Computed values

| formula | symmetry | case | experimental value | method | remark | result |
|---|---|---|---|---|---|---|
| Fe3Sn | Fm-3m | - | Fe3Sn (P63/mmc): saturation moment per atom 1.7 μB (single crystal, 2 K, SQUID magnetometry) | LAK | - | net magnetic moment μ 1.91 μ_B/atom |
| InBAl2As4 | Pm | uniaxially strained by -2.4% along [100] | - | LDA | - | mean atomic volume 20.7 Å³ per atom |
| Cu3Au-type TiPt3 | - | biaxially strained by -0.5% in the (110) plane | - | PBEsol | - | ρ_calc 17.85 g/cm³; mean nearest-neighbour distance 2.743 Å; minimum first-shell distance around Ti 2.743 Å; d_max from Ti to its first coordination shell 2.768 Å; strain perpendicular to the (110) plane 0.400 % |
| MnFePtCo | P4mm | biaxially strained by -1.2% in the (100) plane | - | PET-OMat-S (machine-learned potential) | - | energy difference ΔE with respect to the unstrained lattice 2.083 meV per atom; ⟨σ_∥⟩ (tension positive) -2.025 GPa |
| LiCu3Cr2F12 | Cmmm | - | - | r2SCAN | - | net magnetic moment μ 0.22 μ_B/atom |
| Li2CoSn2 | I4_1/amd | - | - | PBE | - | mean atomic volume 18.4 Å³ per atom |
| Al5PAs4 | I-4 | -4.5% (001) biaxial strain, out-of-plane dimension fixed | - | GFN1-xTB (tight binding) | without LO-TO splitting | highest Γ-point phonon frequency 481 cm⁻¹ |
| LaYGa2O6 | R32 | on the lattice of LaYAl2O6 | - | PBE | - | mean nearest-neighbour distance 2.000 Å; average distance from the Ga site to its 6 nearest neighbors 1.936 Å |
| InGaN2 | P3m1 | biaxially strained by +1% in the (10-10) plane | In0.5Ga0.5N (alloy, wurtzite, P63mc): band gap 1.75 eV (film, 295 K, optical absorption) | GW (G₀W₀@PBE) | - | theoretical band gap 0.39 eV |
| B20 MnSi | - | uniaxially strained by -0.8% along [111] | unstrained MnSi (cubic B20, P213): ordered moment 0.4 μB (for Mn, 0 K) | LDA | - | spin polarization near the Fermi level -6.29 %; largest single-site spin moment (m_max) 0.578 μB; energy difference ΔE with respect to the unstrained lattice 0.936 meV per atom; uniaxial normal stress (compression negative) -3.150 GPa |
| Nb3W4Mo | Cmm2 | - | - | vdW-DF | - | average DOS within approximately ±0.2 eV of the Fermi level 0.643 states/eV per atom |
| rock-salt TiC | Fm-3m | at 9 GPa | TiC (Fm-3m) at ambient pressure: volume 10.13 Å³/atom (diffraction) | PBEsol | - | mean atomic volume 9.6 Å³ per atom |
| Al2PAs | R3m | - | - | PET-OMat-S (machine-learned potential) | - | mean atomic volume 22.2 Å³ per atom |
| ferroelectric LiNbO3 | R3c | biaxially strained by +2.4% in the (11-20) plane | - | PET-MAD-S 1.6 (machine-learned potential) | - | energy difference ΔE with respect to the unstrained lattice 8.412 meV per atom; ⟨σ_∥⟩ (tension positive) 5.056 GPa |
| Cd3STe2 | Cm | +1.2% biaxial strain in the (001) plane | - | r2SCAN | - | electron effective mass 0.10 m_0 |
| TaSbI | P3m1 | - | - | LDA | - | mean atomic volume 25.1 Å³ per atom |
| Ga2AlInO6 | R3 | biaxially strained by -1% in the (0001) plane | - | PBE | - | strain perpendicular to the (0001) plane 0.724 % |
| WMoSSe3 | P3m1 | uniaxially strained by -1% along [11-20] | - | PBE+D3(BJ) | - | cell length a 3.243 Å; c 12.60 Å; ρ_calc 7.986 g/cm³; mean nearest-neighbour distance 2.486 Å; minimum first-shell distance around S 2.407 Å; d_max from S to its first coordination shell 2.414 Å |
| ilmenite-type ZnSiO3 | R-3 | -0.75% uniaxial strain along [1-100] | - | r2SCAN | - | theoretical E_g (direct) 4.526 eV |
| rock-salt PbSe | Fm-3m | at 1 GPa | PbSe (Fm-3m) at ambient pressure: volume 28.67 Å³/atom (298 K, diffraction) | GFN1-xTB (tight binding) | - | mean atomic volume 25.7 Å³ per atom |
| Mg2ZnO3 | P-3m1 | biaxially strained by -1% in the (0001) plane | - | PBEsol+U | - | theoretical band gap 3.64 eV |
| Al5P3AsSb | R3m | - | - | r2SCAN | - | harmonic mean of the directional hole effective masses 0.291 m_0 |
| MgO | Fm-3m | -1.5% uniaxial strain along [110] | unstrained MgO (Fm-3m): band gap 7.8 eV (direct) | HSE06 | - | theoretical E_g (direct) 6.252 eV |
| ScGe2NbO6 | Amm2 | -3% biaxial strain in the (001) plane, other dimensions held | - | PET-MAD-S 1.6 (machine-learned potential) | - | energy difference ΔE with respect to the unstrained lattice 21.46 meV per atom; ⟨σ_∥⟩ (tension positive) -9.032 GPa |